Computed values

Compound  Space group  System  Functional  Remark  Result  experiment
Ti5Pd  P4/mmm  +1.6% uniaxial strain along [001], other dimensions held  EAM (force field)  -  strain energy 1.733 meV/atom; applied uniaxial stress (σ > 0 for tension) 1.935 GPa  -
ilmenite-type ZnSiO3  #148  -  PET-OMat-S (machine-learned potential)  -  incompressibility 182 GPa  bulk modulus = 216 GPa (powder, static compression to 12 GPa)
monoclinic C3H5ClN2O  #14  -  r2SCAN+rVV10  -  hole effective mass mh* harmonically averaged over directions 3.523 m₀  -
Al6N5As  R3  -  optB88-vdW  -  hole effective mass mh* harmonically averaged over directions 0.843 m₀  -
rhombohedral LaH2Cl  #166  -  PET-OMAD-S+D3(BJ) (machine-learned potential)  -  min. optical phonon freq. at Γ (imag. as negative) 57.06 cm⁻¹  -
tetragonal ScAgTe2  #122  -  vdW-DF3-opt1  -  V/N 33.2 A^3/atom  -
trigonal ReNb2ZrS8  #156  -  HSE06+D3(BJ)  doubtful: it includes the strain energy of another functional's geometry  heat of formation -1.09 eV/atom  -
Rb2SnCl4  C2/m  -  PET-OMat-S (machine-learned potential)  doubtful: it relaxed to a cell whose proportions differ from the given one's by over 8%; without LO-TO splitting  highest Γ-point phonon frequency 200 cm⁻¹  -
Be2Si2P3As  Fmm2  P1 order with 67% unlike pairs  MN15  -  calculated bandgap 2.99 eV  -
orthorhombic Pd3CoHf2Ge3  #38  using the Ti2CoPd3Ge3 cell parameters  SOGGA  -  D(E) averaged from about 0.2 eV below to about 0.2 eV above EF 0.639 states/eV per atom; degree of spin polarisation around EF -12.40 %; largest on-site spin moment 0.774 Bohr magnetons  -
cubic CoCa3O  #221  120° spin spiral  HSE06  -  calculated bandgap 0.00 eV  -
tetragonal Al4Cu2PtCo  #99  -  SevenNet-0 (machine-learned potential)  -  incompressibility 138 GPa  -
tetragonal GaInAg2Se4  #82  -  PET-OMAD-S (machine-learned potential)  -  V/N 26.8 A^3/atom  -
tetragonal ScYGe  #139  -  LDA  -  calculated bandgap 0.00 eV  -
rhombohedral MoNbS2Se2  #160  under 3 GPa  mBEEF  -  D(E) averaged from about 0.2 eV below to about 0.2 eV above EF 0.457 states/eV per atom  -
Cs2RbNbOF5  I4mm  -  TM  -  D(E) averaged from about 0.2 eV below to about 0.2 eV above EF 0.548 states/eV per atom  -
HfVS3Te  P3m1  -3% biaxial strain in the (0001) plane  LDA  -  D(E) averaged from about 0.2 eV below to about 0.2 eV above EF 0.494 states/eV per atom; degree of spin polarisation around EF 14.49 %; largest on-site spin moment 0.889 Bohr magnetons  -
monoclinic Mo3Cr4  #12  biaxially strained by +1.5% in the (001) plane  PET-OMat-S (machine-learned potential)  -  strain energy 7.431 meV/atom; direction-averaged in-plane stress σip (positive for tension) 5.787 GPa  -
hexagonal Hf3Ta3GeSi2  #189  -  HSE06  -  D(E) averaged from about 0.2 eV below to about 0.2 eV above EF 0.324 states/eV per atom  -
cubic MoSrS3  #221  under 3 GPa  LDA  -  V/N 20.0 A^3/atom  -
orthorhombic Mo2W3Nb3  #35  ε_[100] = +2%, uniaxial  r2SCAN  -  distance from Nb to its farthest first-shell neighbor 3.317 Å; strain averaged over the two transverse directions -0.556 %  -
rhombohedral GaAlS3  #160  -  HSE06+D3  -  calculated bandgap 1.47 eV  -
tetragonal FeRu2Co  #123  -  LDA  doubtful  net magnetic moment μ 0.02 μB per atom  -
AgBGe4N4  P-43m  -  BLYP  -  electron band mass 0.71 m₀  -